LaNi2AsP [#129]; r²SCAN; elastic constant C11: 205 GPa; elastic constant C12: 87.9 GPa; elastic constant C13: 99.8 GPa; elastic constant C33: 213 GPa; elastic constant C44: 90.1 GPa; elastic constant C66: 55.4 GPa
LaNi2GaSn [P4/nmm]; r²SCAN; Drude plasma energy ħΩ_p: 4.15 eV; Fermi-surface rms average of vF: 3.88 ×10⁵ m/s; interconnect figure of merit ρλ: 11.8 ×10⁻¹⁶ Ω m²; lowest free-carrier plasma energy: 3.52 eV; maximum plasma frequency: 4.43 eV; figure of merit ρλ along the optimal transport axis: 9.93 ×10⁻¹⁶ Ω m²
PaReAl2 [#11]; r²SCAN; imaginary part of the interband dielectric function at 3 eV: 20; imaginary part of the interband dielectric function at 5 eV: 9.8
Ti2AlC [#166]; r²SCAN; mean atoms-in-molecules (AIM) basin volume for Ti: 10.0 Å³; mean atoms-in-molecules (AIM) basin volume for Al: 22.8 Å³; mean atoms-in-molecules (AIM) basin volume for C: 12.9 Å³
RbCd(SO4)2 [#147]; r²SCAN; density of states at the Fermi level: 0.68 per eV per atom
C12H8N2O6U [#9]; r2SCAN+rVV10; volume per atom: 10.5 A^3/atom
BaMg2As2 [#139]; r2SCAN+rVV10; absolute value of the nuclear quadrupole coupling constant of magnesium: 1.90 MHz; highest Mg NQR frequency: 0.569 MHz; electric field gradient (EFG) Vzz at arsenic nuclei: 0.91 ×10²¹ V/m²; electric field gradient asymmetry η at the arsenic nucleus: 0.00; absolute value of the nuclear quadrupole coupling constant of arsenic: 6.83 MHz; highest As NQR frequency: 3.42 MHz
breithauptite (nickel antimonide); r²SCAN; volume per atom: 17.1 A^3/atom [lab value: volume 17.28 Å³/atom (diffraction)]